DFT results

Sr-Sn compound SrSn₂ (I4₁/amd) by DFT (LDA) => V/N 30.9 Å3/atom
Ca-Ag compound CaAg₂ (Imma) by HISS => V/N 24.1 Å3/atom; vs experiment: volume = 23.05 Å³/atom (diffraction)
beta-mercuric sulfide (F-43m) by vdW-DF-cx+U => V/N 25.9 Å3/atom; vs experiment: volume = 25.05 Å³/atom (diffraction)
LaYSbTe (R3m) by DFT-PBEsol => V/N 30.7 Å3/atom
Ag2SnGeBr6 (R3), -4.5% uniaxial strain along [0001] by DFT-HSE06 => V/N 32.8 Å3/atom
CoLaNiSe₆Y (R3) by DFT-HSE06 => V/N 20.7 Å3/atom
Ag2SnPbBr6 (Cm), -1% biaxial strain in the (001) plane by DFT-PBEsol => V/N 34.6 Å3/atom
Lu6P3TeSe2 (C2/m) by r2SCAN+D3(BJ) => V/N 22.1 Å3/atom
Mg-Rh compound MgRh₅ (R32), under biaxial strain of +2.4% in the (0001) plane by DFT-HSE06 => V/N 14.2 Å3/atom
Sc-Co-Cd-In compound Sc₃Co₆CdIn₂ (C2/m) by r2SCAN+rVV10 => V/N 14.4 Å3/atom
gold indium gallium telluride Au₂InGaTe₄ (I-42m) by DFT-HSE06 => V/N 31.6 Å3/atom
Zr-Rh-Ni-Cu compound ZrRhNiCu (Pmmm), uniaxial strain ε = +4.5% along [001] by DFT-HSE06 => V/N 14.3 Å3/atom
c-boron nitride by optB88-vdW => V/N 5.9 Å3/atom; vs experiment: volume = 5.91 Å³/atom (diffraction)
Mo-Co-Cu compound Mo₂Co₃Cu (P-6m2) by HSE12 (remark: doubtful) => V/N 13.8 Å3/atom
TiAsPO6F2 (P3m1) by r2SCAN+D3(BJ) => V/N 13.2 Å3/atom
barium indium oxide Ba₃InO (Pm-3m) by DFT (LDA) => V/N 30.8 Å3/atom
Co-Fe-Al compound Co₂FeAl (Fm-3m), uniaxial strain ε = -1.2% along [001] by DFT-HSE06 => V/N 11.4 Å3/atom
A15 AuV₃ by DFT-r2SCAN => V/N 14.2 Å3/atom; vs experiment: AuV3 (Pm-3m): volume = 15.57 Å³/atom (diffraction)
ZrAuIn (P-6m2) by DFT-HSE06 => V/N 20.3 Å3/atom
In6PAs3Sb2 (P3m1) by GAM => V/N 32.6 Å3/atom
rubidium sodium copper sulfide RbNa₂CuS₂ (I4/mmm) by BEEF-vdW => V/N 28.2 Å3/atom
GeSi₃ (P-4m2), at 6 GPa by GFN1-xTB (tight binding) => V/N 21.2 Å3/atom
Ge₃SiV₄ (R3) by PET-OMAD-S (machine-learned potential) => V/N 13.7 Å3/atom
Al₃As₂InSb₂ (R3m), at 6 GPa by PET-OMAD-S (machine-learned potential) => V/N 25.0 Å3/atom
SnGeSi4 (P3m1) by GFN1-xTB (tight binding) => V/N 23.9 Å3/atom
platinum nickel silicide PtNi₂Si (I4/mcm) by DFT-r2SCAN => V/N 12.0 Å3/atom
AlGaNP (P3m1), at 1.5 GPa by B1WC => V/N 15.0 Å3/atom
GeTiN2O (I4mm) by r2SCAN+rVV10 => V/N 13.8 Å3/atom
calcium bismuthide (Ca₃Bi₂) (P-3m1) by HSE12s (remark: doubtful: it relaxed to a cell whose proportions differ from the given one's by over 8%) => V/N 36.0 Å3/atom
Ba-Lu-Ag compound BaLu₂Ag₃ (P4/mmm) by r2SCAN+SOC => V/N 25.2 Å3/atom
magnesium zinc oxide MgZn₂O₃ (P3m1) by DFT-r2SCAN => V/N 11.8 Å3/atom
1T-HfS2 (P-3m1), -3% uniaxial strain along [11-20] by r2SCAN+D3(BJ) => V/N 21.7 Å3/atom